Simulation summary

MgV2O5 in Cmcm by PBE0 -> volume 12.6 Å³ per atom
Ba2ThS6 (barium thorium sulfide) in No. 137 by r2SCAN+rVV10 -> volume 26.9 Å³ per atom; vs experiment: volume = 26.68 Å³/atom (100 K, diffraction)
LuV2O6 (lutetium vanadium oxide) in No. 2 by r2SCAN+U -> volume 11.7 Å³ per atom
MgGa2SnAs4 (magnesium gallium tin arsenide) in No. 121 by HSEsol -> volume 24.6 Å³ per atom
intermetallic Y2Rh3In5 in No. 36 by r2SCAN+rVV10 -> volume 20.7 Å³ per atom
dolomite CaMg(CO3)2 in No. 148 by r2SCAN+rVV10 -> volume 10.5 Å³ per atom; vs experiment: volume = 10.71 Å³/atom (diffraction)
Ba3ZnTa2O9 in P-3m1 by HSE -> volume 13.7 Å³ per atom
Ba2CoO3 (barium cobalt oxide) in No. 71 by r2SCAN+rVV10 -> volume 17.1 Å³ per atom
BaSrCeZrO6 in No. 2 by r²SCAN -> volume 15.5 Å³ per atom
intermetallic Ti3NbIr2 in No. 99 by r²SCAN -> volume 15.7 Å³ per atom
A15 Zr3Sn in No. 223 by r²SCAN -> volume 22.4 Å³ per atom; vs experiment: volume = 22.31 Å³/atom (diffraction)
Sc4SiTe3 in No. 166 by r²SCAN -> volume 24.4 Å³ per atom